DFT results

Crystal & Symmetry & System & experiment & Method & Result \\
\hline
BaCaIrAgN & Imma & - & - & MACE-MPA-0 (machine-learned potential) & volume 23.3 Å³ per atom \\
In2S3 & Imm2 & - & In2S3 (β, tetragonal, spinel type, I41/amd): smallest direct gap = 2.03 eV & hybrid DFT (HSE06) & calculated smallest direct gap 1.955 eV \\
SnSiSSe3 & P3m1, #156 & keeping the SnGeSSe3 lattice & - & sX-LDA & calculated smallest direct gap 1.354 eV \\
CoBi & P63/mmc, #194 & - & - & r²SCAN+rVV10 & density of states within about 0.2 eV of the Fermi level 0.741 states/eV per atom; mean Fermi velocity 4.702 10⁵ m/s \\
trizinc dinitride & P-3m1, #164 & - & Zn3N2 (Ia-3): band gap = 0.99 eV (film, optical gaps extrapolated to remove the Moss-Burstein shift) & DFT (r2SCAN) & calculated band gap 0.00 eV \\
In2GaBSb2As2 & Pmm2, #25 & keeping the In2GaBSb2P2 lattice & - & hybrid DFT (HSE06) & calculated band gap 0.00 eV \\
Zr3AlCN & P-3m1, #164 & - & - & r²SCAN+SOC & density of states within about 0.4 eV of the Fermi level 0.366 states/eV per atom \\
CuAlSSe & I212121, #24 & - & - & hybrid DFT (HSE06) & volume 20.2 Å³ per atom \\
BaSbH & R3m, #160 & - & - & r²SCAN0 & calculated band gap 1.72 eV \\
LuScSe2BrCl & Pmm2, #25 & - & - & DD-RSH-CAM & calculated band gap 3.16 eV \\
Nb4SiC2P & P-6m2, #187 & - & - & hybrid DFT (HSE06) & density of states within about 0.2 eV of the Fermi level 0.263 states/eV per atom \\
CuZnHgBS4 & I-4, #82 & - & - & MACE-MPA-0 (machine-learned potential) & lowest optical phonon at the zone centre (negative if imaginary) 43.25 cm⁻¹ \\
Zr2S & P63/mmc & +1.5% uniaxial strain along [0001], other dimensions held & - & hybrid DFT (HSE06) & calculated band gap 0.00 eV \\
CdAlInO4 & Imma & - & - & AM05 & mean electronic relative permittivity 4.358; long-wavelength refractive index (mean over directions) 2.088 \\
V2TiReS8 & Pmm2, #25 & - & - & vdW-DF2 & volume 19.8 Å³ per atom \\
TiSiC2 & R3m, #160 & - & - & WC & formation energy -0.09 eV per atom \\